{"formula": "monoclinic InGaAl2BSb5", "sg": "Cm", "xc": "mBJ", "harmonic average of the effective mass of holes over crystal directions [m_e]": 0.162}
{"formula": "AgBiSe2", "sg": "R3m", "measured": "AgBiSe2 (R-3m): volume 24.77 Å³/atom (diffraction)", "xc": "PET-MAD-S 1.6 (machine-learned potential)", "atomic volume [Å3/atom]": 31.2}
{"formula": "tetragonal Y2Pt5Si2", "sg": "P4/mmm", "xc": "hybrid DFT (HSE06)", "E_f [eV per atom]": -1.27}
{"formula": "rock-salt NbC", "measured": "volume 11.16 Å³/atom (diffraction)", "xc": "optB88-vdW", "atomic volume [Å3/atom]": 11.4}
{"formula": "tetragonal Cd4BeS5", "sg": "I-4m2", "xc": "hybrid DFT (HSE06)", "computed min. direct gap [eV]": 2.475}
{"formula": "orthorhombic LaRuIrAsP", "sg": "C2221", "xc": "DFT (PBEsol)", "atomic volume [Å3/atom]": 18.1}
{"formula": "Nb2WCo4Pt", "sg": "Pmmm", "xc": "LAK", "density of states within about 0.2 eV of the Fermi energy [states/eV per atom]": 0.678}
{"formula": "Rb2NiF5", "sg": "P4/mmm", "case": "spins ferromagnetic", "xc": "OFR2", "net spin moment [Bohr magnetons per atom]": 0.12}